Calculations on rhombohedral Al4 As4 In1 P1 in R3m, No. 160 (+1.5% uniaxial strain along [0001]) with SevenNet-l3i5 (machine-learned potential) yield a volume of 24.3 Å³ per atom.
With PET-OMAD-S (machine-learned potential), we obtain for tetragonal Ca1 Cd1 Cs2 P2 in P$\bar{4}$m2, No. 115 a volume of 30.3 Å³ per atom.
Calculations on tetragonal Si7 Sn1 in I$\bar{4}$2m, No. 121 (-3% biaxial strain in the (001) plane) with r2SCAN yield a volume of 20.8 Å³ per atom.
With HISS, we obtain for tetragonal Ba1 Cd1 In3 in I$\bar{4}$m2, No. 119 (+1% uniaxial strain along [100]) a volume of 29.4 Å³ per atom.
Calculations on orthorhombic Nb1 Si2 in Cmcm, No. 63 (+2.4% biaxial strain in the (001) plane) with HSE06 yield a volume of 15.3 Å³ per atom. As measured, unstrained Nb1 Si2 (P6222) has a volume of 14.60 Å³/atom (diffraction).
Calculations on trigonal Be1 S1 in P$\bar{3}$m1, No. 164 with PET-MAD-S 1.6+D3(BJ) (machine-learned potential) yield a volume of 15.6 Å³ per atom.
With PET-OMat-S (machine-learned potential), we obtain for tetragonal As3 Cu1 Ti2 in P$\bar{4}$m2, No. 115 a volume of 16.3 Å³ per atom.
Calculations on hexagonal C1 Cu3 in P6$_{3}$22, No. 182 with SG4 yield a volume of 10.7 Å³ per atom.
With MACE-MPA-0 (machine-learned potential), we obtain for cubic N1 Ta1 Ti3 in Pm$\bar{3}$m, No. 221 a volume of 14.6 Å³ per atom.
Calculations on monoclinic As2 Co2 O7 in C2/m, No. 12 (at 15 GPa) with PBEsol0 yield a volume of 10.5 Å³ per atom. In experiments on As2 Co2 O7 (P-1) at ambient pressure, the volume is 11.81 Å³/atom (295 K, diffraction).
Calculations on orthorhombic Bi1 Mg2 Sb1 Sr1 in Cmcm, No. 63 with optB88-vdW yield a volume of 30.4 Å³ per atom.
Calculations on 6H-SiC (+1% biaxial strain in the (11-20) plane) with SevenNet-0 (machine-learned potential) yield a volume of 10.6 Å³ per atom. Measurements on unstrained SiC (6-layer polytype, P63mc) find a volume of 10.36 Å³/atom (diffraction).
Calculations on tetragonal Eu1 I1 O4 Sc2 in P4/mmm, No. 123 with MACE-MPA-0 (machine-learned potential) yield a volume of 17.2 Å³ per atom.
Calculations on tetragonal Cs1 F4 Tl1 Zn1 in I4mm, No. 107 (+1% uniaxial strain along [001]) with r²SCAN+SOC yield a volume of 18.3 Å³ per atom.
Calculations on orthorhombic Br4 Cu2 K1 Li1 in I222, No. 23 with PBEsol+D3 yield a volume of 24.3 Å³ per atom.
Calculations on tetragonal Au1 Mo1 Zr2 in P4/mmm, No. 123 with PBEsol yield a volume of 18.6 Å³ per atom.
Calculations on tetragonal La1 O4 Ta1 in P4/nbm, No. 125 with MACE-MPA-0+D3(BJ) (machine-learned potential) yield a volume of 13.8 Å³ per atom. When La1 O4 Ta1 (Cmc21) is measured, the volume is 13.63 Å³/atom (diffraction).
Calculations on tetragonal Bi1 In2 Pt4 Sb1 Ti4 in I$\bar{4}$, No. 82 (+3% uniaxial strain along [110]) with PBEsol yield a volume of 20.0 Å³ per atom.
With PBEsol, we obtain for rutile HfO$_{2}$ in P4$_{2}$/mnm, No. 136 a volume of 12.5 Å³ per atom. In experiments on HfO2 (P21/c), the volume is 11.53 Å³/atom (diffraction).
Calculations on rhombohedral Se2 Tl1 Y1 in R$\bar{3}$m, No. 166 with r2SCAN yield a volume of 29.2 Å³ per atom.
Calculations on tetragonal Hf2 Ta1 W3 in P4/mmm, No. 123 with PET-OMat-S (machine-learned potential) yield a volume of 18.1 Å³ per atom.
Calculations on orthorhombic Ge5 Pb3 in Amm2, No. 38 with PBEsol yield a volume of 29.3 Å³ per atom.
Calculations on Fe6BGe2 in P-62m with PBEsol yield a volume of 11.0 Å³ per atom.
With LDA, we obtain for tetragonal Au6 Cd1 Pd1 in I4/mmm, No. 139 (at 6 GPa) a volume of 16.1 Å³ per atom.